Computed values

Measurements on Bi2O2Se (I4/mmm) find an electron mass of 0.13 m_e (in the basal plane, Shubnikov-de Haas oscillations).
Task: estimate the r2SCAN+D4 result for bismuth oxyselenide (Bi₂O₂Se) (Immm, No. 71).
Answer: electron effective mass 0.32 m0

Q: What does r2SCAN+D3(BJ)-ATM give for RbHgInBr6 (P312)?
A: The electron effective mass is 0.50 m0.

Task: estimate the LDA result for C₆Si₅Sn (C222, No. 21).
Answer: electron effective mass 0.32 m0

Task: estimate the PBEsol result for AgC₂Cs (P4/mmm, No. 123).
Answer: electron effective mass 0.47 m0

Q: What does mBJ give for indium(III) arsenate (InAsO₄) (I4₁/a, No. 88)?
A: The electron effective mass is 0.32 m0.

Task: estimate the HSE06 result for Be₃Se₅TeZn₃ (P3m1, No. 156).
Answer: electron effective mass 0.19 m0

Q: What does PBEsol give for HfNi₄Sb₄TiZr (I4̄, No. 82) (remark: doubtful: two programs disagree under PBEsol)?
A: The electron effective mass is 1.47 m0.

Task: estimate the vdW-DF2 result for tricalcium aluminate (Ca₃Al₂O₆) (I4/mmm, No. 139).
Answer: electron effective mass 0.52 m0

Q: What does AM05 give for Ca2BiIO6 (R3) (remark: doubtful: it relaxed to a cell whose proportions differ from the given one's by over 8%)?
A: The electron effective mass is 0.82 m0.

Q: What does mBJ give for CuLiSe (F4̄3m, No. 216)?
A: The electron effective mass is 0.22 m0.

Task: estimate the r²SCAN result for sodium fluorotitanate (Na₂TiF₆) (P6̄2m, No. 189).
Answer: electron effective mass 2.64 m0

Q: What does r²SCAN give for ordered Sn₀.₂Ge₀.₈S₀.₂Se₀.₈ (R3m, No. 160)?
A: The electron effective mass is 0.24 m0.

Q: What does HSE06 give for Ga4BSb5 (Imm2) (remark: doubtful)?
A: The electron effective mass is 0.07 m0.

Q: What does HSE06 give for F₆SeSr (C2/m, No. 12) (remark: doubtful)?
A: The electron effective mass is 1.20 m0.

Q: What does SCAN give for C₄MgSr (Cmmm, No. 65)?
A: The electron effective mass is 0.50 m0.

Q: What does r2SCAN+D3(BJ)-ATM give for AsF₄K (C2, No. 5)?
A: The electron effective mass is 1.69 m0.

Q: What does PBEsol give for Mg₃PbSSe₂Te (Cm, No. 8)?
A: The electron effective mass is 0.38 m0.

Task: estimate the PBEsol result for Zn3CdO8 (R-3).
Answer: electron effective mass 1.38 m0

Q: What does TM give for Al₃Bi₃Cs₂H₃K (R3, No. 146)?
A: The electron effective mass is 0.07 m0.

Task: estimate the r²SCAN result for ordered Ga₀.₆₂₅Al₀.₃₇₅Sb₀.₂₅As₀.₇₅ (Amm2, No. 38).
Answer: electron effective mass 0.09 m0

Task: estimate the HISS result for BeSiP2 (Pna21).
Answer: electron effective mass 0.32 m0

Task: estimate the PBEsol result for Mg4Sn3GeAs8 (P1).
Answer: electron effective mass 0.06 m0

Q: What does r²SCAN give for La2ZnHfO6 (R-3) (remark: doubtful: two programs disagree under PBEsol)?
A: The electron effective mass is 2.38 m0.

Q: What does r2SCAN+rVV10 give for Ag₂CaSSiTe₃ (Cm, No. 8) (remark: doubtful)?
A: The electron effective mass is 0.27 m0.